Simulation summary

At the r2SCAN meta-GGA level, Rb24La7BiSb16O48 [P-3m1] shows a heat of formation of -2.07 eV atom⁻¹.
According to r2SCAN meta-GGA, Ge2 Mn13 [C2/m, No. 12] has a shear modulus G of 47 GPa and an elastic modulus of 119 GPa.
At the G0W0@r²SCAN level, F6 Na1 Sb1 [Fm3̄m, No. 225] shows a theoretical Eg^QP (G₀W₀) of 11.09 eV.
According to HSE06 hybrid DFT, Bi2 Ni1 O6 [P4₂/mnm, No. 136] has a theoretical band gap of 0.43 eV.
At the r²SCAN+rVV10 level, Mg2SeS [P-4m2] shows a crystallographic density Dx of 2.74 g cm⁻³, a decomposition energy ΔEd (compound minus competing phases) of 48 meV/atom and an atomization energy per atom of 3.89 eV atom⁻¹.
According to r2SCAN meta-GGA, In1 O19 Ta7 [P6̄c2, No. 188] has a B0 of 206 GPa.
Experiment gives Tb (P63/mmc) a volume of 32.13 Å³/atom (diffraction). According to r2SCAN meta-GGA, Tb [Fm3̄m, No. 225] (non-spin-polarized) has a mean atomic volume of 31.9 Å³/atom.
According to r²SCAN+rVV10, Ag1 Au1 Se3 Te1 [P2₁/m, No. 11] has a shear modulus G of 17 GPa and an elastic modulus of 43 GPa.
At the r²SCAN+rVV10 level, a neutral V_Cu center in Cu1 In1 Si1 Te4 [I4̄, No. 82] shows a vacancy-induced Δμ_tot of 0.00 μ_B.
According to r2SCAN meta-GGA, an isolated Fe solute atom in C2 Ta1 Ti2 [C2/c, No. 15] has an enthalpy of solution of Fe of 1.80 eV, an E_sol(Fe) at the solubility limit of 1.98 eV and a Fe impurity relaxation volume Ω_rel of -4.3 Å³.
According to HSE06 hybrid DFT, Ge1 Na1 O5 Ta1 [C2/c, No. 15] has a theoretical band gap of 5.23 eV.
At the r²SCAN+rVV10 level, Dy1 Sb1 Te3 [R3m, No. 160] shows a heat of formation of -0.87 eV atom⁻¹.
According to r²SCAN+U, Ac3 Co1 O6 [Cmc2₁, No. 36] has a shear modulus G of 39 GPa and an elastic modulus of 103 GPa.
According to r2SCAN meta-GGA, Co1 Ge1 Pr1 [P4/nmm, No. 129] (non-spin-polarized) (remark: 4f levels left out) has a theoretical band gap of 0.00 eV.
According to r2SCAN meta-GGA, Ir1 P1 Zr1 [Pnma, No. 62] has a net magnetization of 0.00 Bohr magnetons per atom.
According to r2SCAN meta-GGA, Hg1 S2 Sc4 [Cmcm, No. 63] has a heat of formation of -1.41 eV atom⁻¹.
According to r2SCAN meta-GGA, cubic antiperovskite Ba3SbN [Pm-3m] has a mean atomic volume of 33.5 Å³/atom.
At the r²SCAN+rVV10 level, the (105) surface of Ni4 Pt5 [I4/mmm, No. 139] shows a γ_surf of 2.41 J/m2.
At the r2SCAN meta-GGA level, the (211) surface of In1 N1 Tm3 [Pm3̄m, No. 221] shows a WF of 2.97 eV.
At the GGA-PBEsol level, the (321) surface of A-site-ordered perovskite CaCu₃Ru₄O₁₂ shows a γ_surf of 1.37 J/m2.
According to r2SCAN meta-GGA, the (310) surface of Ca3 O4 Sr1 [Pm3̄m, No. 221] has a γ_surf of 0.97 J/m2.
At the r2SCAN meta-GGA level, CaGd2Ni2Sn7 [Cmmm] shows a net magnetization of 0.00 Bohr magnetons per atom.
At the r²SCAN+rVV10 level, Na1 Pr1 Te2 [Fd3̄m, No. 227] (remark: 4f moments left out) shows a net magnetization of 0.00 Bohr magnetons per atom.
At the r2SCAN meta-GGA level, Cd1 Mg2 S5 Zn2 [I4̄m2, No. 119] shows a crystallographic density Dx of 3.43 g cm⁻³, a decomposition energy ΔEd (compound minus competing phases) of 26 meV/atom and an atomization energy per atom of 3.42 eV atom⁻¹.
According to HSE06 hybrid DFT, Al1 O6 Y3 [Cmc2₁, No. 36] has a theoretical minimum vertical gap between the valence and conduction bands of 6.22 eV.
According to r²SCAN0, Sr7AgSn8F48 [I4/mmm] has a theoretical band gap of 4.08 eV.
According to RPA, on RPBE's structures, the (001) surface of Hf1 In3 Rh4 [I4/mmm, No. 139] has an adsorption energy of OH in the random phase approximation of 0.31 eV, an adsorption energy ΔE_ads of O at the random-phase approximation (RPA) level of 1.21 eV and an E_ads(O) − E_ads(OH) (RPA) of 0.90 eV.
At the r²SCAN+rVV10 level, In15ReSe16S8 [P1] shows a crystallographic density Dx of 4.35 g cm⁻³, a decomposition energy ΔEd (compound minus competing phases) of 166 meV/atom and an atomization energy per atom of 3.42 eV atom⁻¹.
At the rev-vdW-DF2 level, Ge3 Te4 [R3̄m, No. 166] shows a heat of formation of -0.06 eV atom⁻¹.
According to GGA-PBEsol, beta-DyAl3 [R-3m] has a shear modulus G of 65 GPa and an elastic modulus of 155 GPa.
According to r2SCAN meta-GGA, Li1 Mg6 O8 Sc1 [Fm3̄m, No. 225] has a B0 of 154 GPa.
At the r²SCAN+rVV10 level, In2 S1 Te1 [P6̄m2, No. 187] shows a net magnetization of 0.00 Bohr magnetons per atom.